DFT results

Ca<sub>2</sub>In<sub>2</sub>S<sub>5</sub> in #164 was studied in a learned potential, harmonic, on a structure that the potential relaxed and DFT didn't, where its MLIP-predicted lowest ω<sub>opt</sub>(Γ) (< 0 if imaginary) equals 32 cm^-1, its ω<sub>max</sub>(Γ) (MLIP, no LO-TO splitting) equals 434 cm^-1, its MLIP-predicted frequency of the softest cell-doubling mode (negative for an unstable mode) equals 19 cm^-1, its frequency of the most unstable phonon mode with a machine-learned interatomic potential (negative, or 0 if all modes are stable) equals 0 cm^-1, its phonon ω<sub>max</sub> (MLIP) equals 434 cm^-1 and its MLIP-predicted mean phonon wavenumber equals 204 cm^-1.

Within a learned potential, harmonic, on a structure that the potential relaxed and DFT didn't, AgZn2InTe4 in I-42m is found to have a MLIP-predicted lowest ω<sub>opt</sub>(Γ) (< 0 if imaginary) of 40 cm^-1, an ω<sub>max</sub>(Γ) (MLIP, no LO-TO splitting) of 185 cm^-1, a MLIP-predicted frequency of the softest cell-doubling mode (negative for an unstable mode) of 32 cm^-1, a frequency of the most unstable phonon mode with a machine-learned interatomic potential (negative, or 0 if all modes are stable) of 0 cm^-1, a phonon ω<sub>max</sub> (MLIP) of 199 cm^-1 and a MLIP-predicted mean phonon wavenumber of 118 cm^-1.

Within a learned potential, harmonic, on a structure that the potential relaxed and DFT didn't, MoSi<sub>15</sub>C<sub>16</sub> in #217 (element: Mo) is found to have a MLIP-predicted lowest ω<sub>opt</sub>(Γ) (< 0 if imaginary) of 165 cm^-1, an ω<sub>max</sub>(Γ) (MLIP, no LO-TO splitting) of 881 cm^-1, a MLIP-predicted frequency of the softest cell-doubling mode (negative for an unstable mode) of 129 cm^-1, a frequency of the most unstable phonon mode with a machine-learned interatomic potential (negative, or 0 if all modes are stable) of 0 cm^-1, a phonon ω<sub>max</sub> (MLIP) of 960 cm^-1 and a MLIP-predicted mean phonon wavenumber of 586 cm^-1.

YF3 in P-3c1 was studied in a learned potential, harmonic, on a structure that the potential relaxed and DFT didn't, where its MLIP-predicted lowest ω<sub>opt</sub>(Γ) (< 0 if imaginary) equals 30 cm^-1, its ω<sub>max</sub>(Γ) (MLIP, no LO-TO splitting) equals 498 cm^-1, its MLIP-predicted frequency of the softest cell-doubling mode (negative for an unstable mode) equals 58 cm^-1, its frequency of the most unstable phonon mode with a machine-learned interatomic potential (negative, or 0 if all modes are stable) equals 0 cm^-1, its phonon ω<sub>max</sub> (MLIP) equals 536 cm^-1 and its MLIP-predicted mean phonon wavenumber equals 282 cm^-1. Experimentally, YF3 (Pnma) has a highest zone-centre phonon of 514 cm⁻¹ (295 K, polarized Raman).

Ba<sub>24</sub>MnZr<sub>5</sub>O<sub>36</sub> in #147 was studied in a learned potential, harmonic, on a structure that the potential relaxed and DFT didn't, where its MLIP-predicted lowest ω<sub>opt</sub>(Γ) (< 0 if imaginary) equals 49 cm^-1, its ω<sub>max</sub>(Γ) (MLIP, no LO-TO splitting) equals 590 cm^-1, its MLIP-predicted frequency of the softest cell-doubling mode (negative for an unstable mode) equals 31 cm^-1, its frequency of the most unstable phonon mode with a machine-learned interatomic potential (negative, or 0 if all modes are stable) equals 0 cm^-1, its phonon ω<sub>max</sub> (MLIP) equals 590 cm^-1 and its MLIP-predicted mean phonon wavenumber equals 241 cm^-1.

Mg7CdTa16O48 in Fmmm was studied in a learned potential, harmonic, on a structure that the potential relaxed and DFT didn't, where its MLIP-predicted lowest ω<sub>opt</sub>(Γ) (< 0 if imaginary) equals -32 cm^-1, its ω<sub>max</sub>(Γ) (MLIP, no LO-TO splitting) equals 907 cm^-1, its MLIP-predicted frequency of the softest cell-doubling mode (negative for an unstable mode) equals -30 cm^-1, its frequency of the most unstable phonon mode with a machine-learned interatomic potential (negative, or 0 if all modes are stable) equals -32 cm^-1 and its phonon ω<sub>max</sub> (MLIP) equals 914 cm^-1.

Within a learned potential, harmonic, on a structure that the potential relaxed and DFT didn't, Rb<sub>3</sub>Ca<sub>2</sub>F<sub>7</sub> in #139 is found to have a MLIP-predicted lowest ω<sub>opt</sub>(Γ) (< 0 if imaginary) of 44 cm^-1, an ω<sub>max</sub>(Γ) (MLIP, no LO-TO splitting) of 451 cm^-1, a MLIP-predicted frequency of the softest cell-doubling mode (negative for an unstable mode) of -47 cm^-1, a frequency of the most unstable phonon mode with a machine-learned interatomic potential (negative, or 0 if all modes are stable) of -47 cm^-1 and a phonon ω<sub>max</sub> (MLIP) of 509 cm^-1.

Within a learned potential, harmonic, on a structure that the potential relaxed and DFT didn't, Y<sub>2</sub>NiF<sub>8</sub> in #12 is found to have a MLIP-predicted lowest ω<sub>opt</sub>(Γ) (< 0 if imaginary) of 110 cm^-1, an ω<sub>max</sub>(Γ) (MLIP, no LO-TO splitting) of 606 cm^-1, a MLIP-predicted frequency of the softest cell-doubling mode (negative for an unstable mode) of -58 cm^-1, a frequency of the most unstable phonon mode with a machine-learned interatomic potential (negative, or 0 if all modes are stable) of -58 cm^-1 and a phonon ω<sub>max</sub> (MLIP) of 642 cm^-1.

Within a learned potential, harmonic, on a structure that the potential relaxed and DFT didn't, MnSi15N32 in R-3 (element: Mn) is found to have a MLIP-predicted lowest ω<sub>opt</sub>(Γ) (< 0 if imaginary) of 314 cm^-1, an ω<sub>max</sub>(Γ) (MLIP, no LO-TO splitting) of 1041 cm^-1, a MLIP-predicted frequency of the softest cell-doubling mode (negative for an unstable mode) of 216 cm^-1, a frequency of the most unstable phonon mode with a machine-learned interatomic potential (negative, or 0 if all modes are stable) of 0 cm^-1, a phonon ω<sub>max</sub> (MLIP) of 1043 cm^-1 and a MLIP-predicted mean phonon wavenumber of 671 cm^-1.

Ag<sub>2</sub>CdSiO<sub>4</sub> in #82 was studied in a learned potential, harmonic, on a structure that the potential relaxed and DFT didn't, where its MLIP-predicted lowest ω<sub>opt</sub>(Γ) (< 0 if imaginary) equals 43 cm^-1, its ω<sub>max</sub>(Γ) (MLIP, no LO-TO splitting) equals 874 cm^-1, its MLIP-predicted frequency of the softest cell-doubling mode (negative for an unstable mode) equals -100 cm^-1, its frequency of the most unstable phonon mode with a machine-learned interatomic potential (negative, or 0 if all modes are stable) equals -100 cm^-1 and its phonon ω<sub>max</sub> (MLIP) equals 932 cm^-1.